With DFT (LDA), we obtain for Ga2TeSe [R3m] an atomic volume of 26.2 Å^3/atom.

With DFT (LDA), we obtain for SnGeS₂ [Cm, no. 8] ((001) biaxial strain, ε = +1.5%) a strain energy of 1.888 meV per atom and a mean in-plane normal stress in the tension-positive convention of 1.055 GPa.

Calculations on Ga₃AlO₆ [R3, no. 146] ((0001) biaxial strain, ε = +3%) with DFT-PBE yield an out-of-plane strain normal to (0001) of -1.844 %.

Calculations on Ni₃AgCuIn [P6̄m2, no. 187] (external pressure of 5 GPa) with DFT (LDA) yield a density of electronic states g(E) within roughly 0.2 eV on either side of the Fermi level of 0.633 states/eV per atom.

With DFT-PBEsol, we obtain for Na₆SiWO₈ [P2, no. 3] ((100) biaxial strain, ε = +0.5%) an atomic volume of 11.8 Å^3/atom.

With PBE+D3(BJ), we obtain for AgLaF₄ [P6̄m2, no. 187] an atomic volume of 13.2 Å^3/atom.

With SevenNet-l3i5 (machine-learned potential), we obtain for NaBiTi2O6 [P4/mmm] a G_H of 76.02 GPa, a Young's modulus E in the Hill approximation of 200.1 GPa, a C11 of 286.3 GPa, a C12 of 114.2 GPa, a C13 of 130.7 GPa and a C33 of 307.8 GPa.

Calculations on Ni2AuAg [Pmm2] (-1% uniaxial strain along [100]) with DFT-PBEsol yield a total magnetic moment per atom of 0.16 μB/atom.

Calculations on Zr4TiN5 [R-3m] with DFT-PBEsol yield a ΔE_f of -1.94 eV/atom.

With DFT (LDA), we obtain for Ge₂SSe [P2₁/m, no. 11] (+0.75% strain applied along the [010] axis) a calculated minimum vertical band gap of 0.749 eV. In experiments on unstrained Ge2SSe (alloy, Pnma), the smallest direct gap is 1.38 eV (polarised absorption and photoreflectance).

Calculations on Nb₅Ge₃ [I4/mcm, no. 140] ((001) biaxial strain, ε = -2%) with DFT-r2SCAN yield an out-of-plane strain normal to (001) of 1.696 %.

Calculations on LaVF₆ [Cmme, no. 67] with PBE+U yield a largest on-site spin moment of 1.900 Bohr magnetons.

Calculations on PbBeS₂ [P6̄m2, no. 187] with rev-vdW-DF2 yield a ΔE_f of -0.60 eV/atom.

With DFT-r2SCAN, we obtain for CuIn₂ [Fm3̄m, no. 225] (fixed AuIn₂ cell) a density of electronic states g(E) within roughly 0.2 eV on either side of the Fermi level of 0.367 states/eV per atom and an average Fermi velocity of 12.49 10⁵ m/s.

With PBE+D3(BJ), we obtain for K₄AgAuBi₂ [C2/m, no. 12] ((100) biaxial strain, ε = +1%) a strain energy of 0.586 meV per atom and a mean in-plane normal stress in the tension-positive convention of 0.265 GPa.

With MACE-MPA-0 (machine-learned potential), we obtain for PtNiSi2 [Pmn21] (-0.75% uniaxial strain along [010]) a strain energy of 0.389 meV per atom and a uniaxial stress (tension positive) of -1.230 GPa.

With PET-OMat-S (machine-learned potential), we obtain for Pb₂ZrSnO₆ [Amm2, no. 38] an atomic volume of 14.7 Å^3/atom.

With DFT-PBEsol, we obtain for a two-dimensional crystal of WMo₂S₆ (biaxially strained in plane by +2.4%) a mean nearest-neighbour (NN) spacing of 2.408 Å, a thickness excluding van der Waals radii of 3.075 Å, a minimum first-shell coordination distance d_min of Mo of 2.407 Å and a distance from Mo to its farthest first-shell neighbor of 2.419 Å.

With DFT (LDA), we obtain for MnCoNi [P3m1] (+1.5% biaxial strain in the (0001) plane) (remark: doubtful) a total magnetic moment per atom of 0.00 μB/atom.

With DFT-PBE, we obtain for marcasite iron disulfide [Pnnm, no. 58] ((001) biaxial strain, ε = +1%) a calculated band gap of 0.75 eV.

With DFT-PBE, we obtain for Mg₂SnGeO₆ [R3, no. 146] ((112̄0) biaxial strain, ε = -2%) (remark: doubtful) a direction-averaged hole mass m_h (harmonic mean) of 2.022 m0.

Calculations on Zn₆Te₅S [P31m, no. 157] with Stillinger-Weber (force field) yield a C44 of 22.05 GPa, a Poisson's ratio (Voigt–Reuss–Hill average) of 0.332, a polycrystalline longitudinal elastic wave velocity v_l of 4.262 km s⁻¹, a S-wave velocity of the polycrystalline material of 2.138 km s⁻¹ and an elastic Debye temperature θ_D of 238.7 K.

With r2SCAN+D3(BJ), we obtain for Mo₃ReS₈ [P6̄m2, no. 187] ((0001) biaxial strain, ε = -2.4%) an out-of-plane strain normal to (0001) of 1.395 %.

Calculations on Sr₂HfGeO₆ [Fm3̄m, no. 225] (fixed Sr₂HfSnO₆ cell) with DFT-PBE yield an electron effective mass of 0.34 m0.